First-principles data

Compound	Symmetry	System	measured	Functional	Remark	Result
Ti6FeTeS	P-6	-	-	PET-OMat-S (machine-learned potential)	-	B0 128 GPa
Ru2SrBaO6	Amm2, No. 38	-	-	GGA-PBEsol	-	cell volume per atom 12.5 Å3/atom
In2SeS	P3m1, No. 156	-	-	GW (G₀W₀@PBE)	-	computed Eg 1.05 eV
Al2GaInAs2Sb2	Pm, No. 6	-1.2% equibiaxial strain in (001)	-	r2SCAN+rVV10	-	computed Eg 0.00 eV
NbTaLi2O6	R3, No. 146	-1.5% equibiaxial strain in (0001)	-	GGA-PBEsol	-	E_strained − E_unstrained 5.684 meV per atom; average in-plane stress (σxx + σyy)/2 (tensile > 0) -5.132 GPa
TaTiScO6	P42nm, No. 102	-	-	LAK	doubtful: it includes the strain energy of another functional's geometry	formation energy -3.51 eV per atom
Ag5LaBa2Se6	C2/m, No. 12	fixed Ba2LaAg5S6 cell	-	GGA-PBEsol	-	computed direct band gap 1.159 eV
Rh2CdO4 spinel	-	fixed ZnRh2O4 cell	-	r²SCAN	-	orientationally averaged effective hole mass (harmonic average) 2.291 m_e
α-quartz germanium dioxide	P3221, No. 154	-	band gap = 6.6 eV (hexagonal, quartz type)	PBE0	-	computed Eg 6.06 eV
GaAl3S6	R3, No. 146	+1.5% [0001] uniaxial strain	-	GW (G₀W₀@PBE)	-	computed direct band gap 2.950 eV
BN	F-43m	+1% biaxial strain in the (001) plane	-	MACE-MPA-0 (machine-learned potential)	-	E_strained − E_unstrained 2.960 meV per atom; average in-plane stress (σxx + σyy)/2 (tensile > 0) 7.906 GPa
ε-iron monosilicide	P213, No. 198	-	highest zone-centre phonon = 436 cm⁻¹ (cubic B20, Raman scattering)	MACE-MPA-0 (machine-learned potential)	without LO-TO splitting	top zone-centre optical mode 383 1/cm
hcp aluminum	P63/mmc, No. 194	-	-	GGA-PBEsol	-	frequency of the lowest Γ-point optical mode (negative values denote imaginary frequencies) 137.3 1/cm
Ag2Ba2CSe	P-6m2, No. 187	-	-	LAK	doubtful	density of states N(E) averaged over approximately EF ± 0.2 eV 0.046 states/eV per atom
thallium lead iodide	Cmcm, No. 63	[001]–[100] shear strain: +4.5%	-	r²SCAN	-	conduction-band effective mass 0.37 m_e
Ru2Ni	P-3m1, No. 164	-	-	GGA-PBEsol	-	formation energy 0.16 eV per atom
Zn3Be2MgSe6	P31m, No. 157	-	-	DFT-LDA	-	cell volume per atom 20.3 Å3/atom
GaAl2InS6	R3, No. 146	+1.2% equibiaxial strain in (11-20)	-	DFT-LDA	-	computed Eg 1.53 eV
HgAg2Sr	Cmcm, No. 63	+2.4% [001] uniaxial strain	-	GGA-PBE	doubtful	E_strained − E_unstrained 1.268 meV per atom
4H-silicon carbide	P63mc, No. 186	relaxed from P63mc polymorph 1	formation enthalpy = -66.6 kJ/mol (4H)	r²SCAN	doubtful: it includes the strain energy of another functional's geometry	formation energy -0.36 eV per atom
Sn2S3Se	Imm2	-	-	HSE06@PBE	-	computed Eg 1.33 eV
Al8Se5S3	Pm, No. 6	+0.8% equibiaxial strain in (001)	-	PET-OMat-S+D3(BJ) (machine-learned potential)	-	cell volume per atom 23.7 Å3/atom
GaIn3N4	Pm, No. 6	-1.5% equibiaxial strain in (001)	-	CHGNet 0.3.0+D3(BJ) (machine-learned potential)	-	E_strained − E_unstrained 2.931 meV per atom; average in-plane stress (σxx + σyy)/2 (tensile > 0) -1.986 GPa
Zn3Hg2S4Se	R3m, No. 160	-	-	GGA-PBEsol	-	formation energy -0.50 eV per atom
Nb2SrBaO6	P4/mmm, No. 123	-	-	LAK	doubtful	density of states N(E) averaged over approximately EF ± 0.2 eV 0.261 states/eV per atom
CoTe	P63/mmc	at 2 GPa	-	LAK	-	cell volume per atom 18.0 Å3/atom
SmY2CrCo	Pnnm	-	-	GGA-PBE	-	cell volume per atom 24.2 Å3/atom
defect chalcopyrite CdAl2Te4	I-4	-3% biaxial strain in the (001) plane	-	DFT-LDA	-	cell volume per atom 29.6 Å3/atom
ZnHgS2	R-3m	-	-	GGA-PBEsol	-	computed Eg 0.00 eV
HfCoGe2Si2	R3m	-1% biaxial strain in the (11-20) plane	-	GGA-PBE	-	unit-cell edge length a 3.729 Å; c 24.02 Å; ρ 7.486 g/cm³; average nearest-neighbor distance 2.390 Å; minimum first-shell distance around Si 2.225 Å; first-shell Si bond distance (max.) 2.717 Å
Bi4Mn2MgCa	Pmm2, No. 25	-	-	GGA-PBEsol	-	cell volume per atom 24.9 Å3/atom
Cu3Au-type Ni3Mn	-	-	-	r²SCAN	-	formation energy -0.21 eV per atom